HSE12s gives InCu2Ca2 (Immm) a volume per atom of 23 Å^3/atom.
DFT-r2SCAN predicts that ordered Cd0.75Hg0.25S (Cmmm) has a volume per atom of 21 Å^3/atom.
DFT (LDA) gives NiHfP (P-6m2) a volume per atom of 14 Å^3/atom.
DFT-HSE06 gives Al2CuNiPt (Cm) a volume per atom of 14 Å^3/atom.
DFT (LDA) predicts that Ag3Pt2 (Immm) has a volume per atom of 15 Å^3/atom.
HSE06+D3 gives ZnPSe2S (P-1) a volume per atom of 22 Å^3/atom.
DFT (LDA) predicts that 2H-tungsten disulfide (at p = 3 GPa) has a volume per atom of 16 Å^3/atom. As measured, WS2 (P63/mmc) at ambient pressure has a volume of 17.68 Å³/atom (diffraction).
vdW-DF-cx predicts that InCuSr (C2/m) (remark: doubtful: it relaxed to a cell whose proportions differ from the given one's by over 8%) has a volume per atom of 25 Å^3/atom.
DFT-HSE06 predicts that ordered ZrIn0.5Ga0.5 (P4/mmm) has a volume per atom of 20 Å^3/atom.
DFT-PBEsol gives CsRbMg2Bi2 (P4mm) a volume per atom of 36 Å^3/atom.
DFT-PBEsol gives ordered BeSn0.5Ge0.5P2 (I-4) a volume per atom of 18 Å^3/atom.
r²SCAN+D3(BJ) gives Sn2HfS5Se (P3m1) a volume per atom of 23 Å^3/atom.